formula	space group	case	functional	remark	result	observed
TaZrN2	P-6, #174	keeping the TaRuN2 lattice	LAK	doubtful	DOS within ~0.4 eV of EF 0.358 states/eV per atom	-
TiO2	Pnma, #62	under +2.25% shear between [100] and [010]	HSE03	-	theoretical band gap Eg 4.53 eV	unstrained TiO2 (phase not stated): band gap = 3.0 eV (298 K)
WRh	P-6m2, #187	-	PBEsol	-	volume 14.5 A^3/atom	-
HfWTi2O8	Imm2	-2.4% uniaxial strain along [010]	r2SCAN	-	longest Ti–neighbour distance in the first coordination sphere 1.999 Å; mean transverse normal strain 0.494 %	-
Te	C2/m, #12	-	PBEsol+SOC	-	theoretical band gap Eg 0.00 eV	Te (P3121): band gap = 0.33 eV (0 K)
Tb2PtNi6Sn4	R-3m	-	PBE	-	ΔEf -0.31 eV atom⁻¹	-
CdMnS2	C2/m, #12	+3% (001) biaxial strain	PBE	-	net spin moment 0.00 μB/atom	-
Zn2SnSiO6	R3	-	PBE+D3(BJ)	-	harmonic mean of the directional hole effective masses 2.237 mₑ	-
Mg2CdHg3O6	R3, #146	under biaxial strain of +2% in the (0001) plane, other dimensions fixed	HSE06+D3(BJ)	doubtful: it includes the strain energy of another functional's geometry	strain energy per atom 14.92 meV atom⁻¹	-
GeSn2N4	P21/m, #11	under uniaxial strain of +2% in the [001] direction	MACE-MPA-0 (machine-learned potential)	-	strain energy per atom 2.017 meV atom⁻¹; uniaxial stress (tension positive) 2.107 GPa	-
Al4AsSb3	I-42m	-	PBEsol	-	theoretical Eg (direct) 0.982 eV	-
Hf2Zr3SiCN3	Imm2, #44	-	PBEsol	-	DOS within ~0.2 eV of EF 0.311 states/eV per atom	-
ordered Si0.5Ge0.5	Pm, #6	-	PET-OMat-S (machine-learned potential)	-	volume 22.0 A^3/atom	-
L12 TiAl3	Pm-3m	-	PBEsol	-	bulk modulus 112 GPa	TiAl3 (I4/mmm): bulk modulus = 97 GPa (ultrasonic pulse echo)
BAlN2	P3m1	-	PBE	-	volume 8.4 A^3/atom	-
ordered Zn0.5Hg0.5S	P4/mmm, #123	-	PET-MAD-S 1.6 (machine-learned potential)	-	elastic modulus C44 35.87 GPa	-
TiSn3S4Se4	P3m1	-	PET-OMAD-S+D3(BJ) (machine-learned potential)	without LO-TO splitting	highest phonon wavenumber at q = 0 (without LO–TO splitting) 346 cm⁻¹	-
Ag4OS	P-43m	-	GW (G0W0 from LDA)	-	theoretical Eg (direct) 1.785 eV	-
tetragonal AgO	-	-1.5% (100) biaxial strain	PBEsol	-	strain energy per atom 1.351 meV atom⁻¹; mean in-plane stress σ∥ (positive = tensile) -0.955 GPa	-
SnPbSSe	-	isolated sheet, +0.75% equibiaxial in-plane strain	PW91	doubtful	E_vac − E_CBM 3.40 eV	-
Y3Ni6Si2	Im-3m, #229	under uniaxial strain of -1.2% in the [111] direction	SevenNet-0 (machine-learned potential)	-	strain energy per atom 1.070 meV atom⁻¹; uniaxial stress (tension positive) -1.854 GPa	-
TaNbWC3	P3m1	-1.5% biaxial strain in the (0001) plane	PET-OMat-S (machine-learned potential)	-	volume 10.9 A^3/atom	-
BiTaSe4	P-6m2, #187	+3% (0001) biaxial strain	PBE+D3(BJ)	-	DOS within ~0.2 eV of EF 0.828 states/eV per atom; strain energy per atom 15.18 meV atom⁻¹; mean in-plane stress σ∥ (positive = tensile) 3.321 GPa	-
ordered GeS0.5Se0.5	Pmn21, #31	pressurized to 4.5 GPa	rVV10	without LO-TO splitting	highest phonon wavenumber at q = 0 (without LO–TO splitting) 284 cm⁻¹	-
Y2TiO5	Cmcm	-	PBE	-	volume 14.8 A^3/atom	-
ordered Ga0.5Al0.5Sb	P3m1, #156	-	PBEsol	-	volume 29.7 A^3/atom	-
BaNi2PAs	P4mm, #99	under uniaxial strain of -1.6% in the [110] direction	MACE-MPA-0 (machine-learned potential)	-	strain energy per atom 1.331 meV atom⁻¹; uniaxial stress (tension positive) -1.386 GPa	-
Tl12NFBr8	P4/m, #83	under +3% shear between [001] and [100]	HSE06@PBE	-	theoretical Eg (direct) 1.692 eV	-
LiGaSe2	Ibam, #72	-	PBEsol	-	mass per unit volume 4.542 g/cm³; average nearest-neighbor distance 2.511 Å; unit-cell edge length a 6.416 Å; unit cell dimension b 8.658 Å; cell length c 6.176 Å; average Li-site bond length (first coordination sphere) 2.976 Å	LiGaSe2 (Pna21): density = 4.24 g/cm³ (single crystal, calculated from X-ray cell)
BaPSe3	P21/c, #14	-	HSE06@PBE	-	theoretical Eg (direct) 3.104 eV	-
cubic antiperovskite Rb3AuO	-	-	PW91	-	bulk modulus 16 GPa	-
InAlO3	P63/mmc, #194	pressurized to 6 GPa	GW (G0W0 from PBE)	-	theoretical band gap Eg 4.08 eV	-